Within RPBE, Ni7PtSi8 (space group Cm, No. 8) is found to have an electronic density of states near the Fermi level (within about 0.4 eV) of 0.299 states/eV per atom.
Na4AgCl5 (space group Immm) was studied in PW91, where its m_e* equals 0.43 mₑ.
Au2Zr (space group I4/mmm, No. 139) was studied in PET-OMat-S (machine-learned potential), where its volume equals 19.0 Å³ per atom.
Within MACE-MPA-0 (machine-learned potential), ordered AgInS0.5Se1.5 (space group C2, No. 5) is found to have a volume of 28.1 Å³ per atom.
Within EAM (force field), CuAl2 (space group I4/mmm) is found to have a volume of 13.4 Å³ per atom. In the lab, CuAl2 (I4/mcm) shows a volume of 14.96 Å³/atom (diffraction).
MnNbP (space group Pnma, No. 62) (ε_[010] = -3%, uniaxial) was studied in PBE, where its lattice constant a equals 6.264 Å, its unit-cell parameter b equals 3.468 Å, its c-axis lattice parameter equals 7.239 Å, its mass per unit volume equals 7.553 g/cm³, its mean distance to the closest neighbouring atom equals 2.380 Å and its distance from manganese to the closest atom in its first coordination shell equals 2.282 Å. Experiment gives MnNbP (orthorhombic Pnma) a = 6.166, b = 3.533, c = 7.22 Å (9 K, Pnma setting, diffraction, on the paper's own axes).
C5Si (space group P3m1) (-0.75% biaxial strain in the (0001) plane) was studied in PET-OMat-S (machine-learned potential), where its volume equals 7.2 Å³ per atom.
Within r2SCAN, CoGa (space group Pm-3m, No. 221) (constrained to the RuGa lattice) is found to have a computed VBM–CBM gap of 0.00 eV.
GePb (space group F-43m, No. 216) was studied in PBE, where its electronic density of states near the Fermi level (within about 0.2 eV) equals 0.184 states/eV per atom and its Fermi velocity averaged over the Fermi surface equals 7.920 10⁵ m/s.
Within GFN1-xTB (tight binding), a sheet of WS2 (+3% uniaxial strain along a shortest lattice vector) is found to have a strain energy of 8.569 meV atom⁻¹ and a σ_2D (uniaxial, tensile positive) of 2.963 N/m.
Within PBE+D3(BJ), Al4SeS3 (space group P3m1) is found to have a volume of 22.2 Å³ per atom.
Al2HfO6Pb (space group R32, No. 155) was studied in LDA, where its formation enthalpy equals -3.00 eV/atom.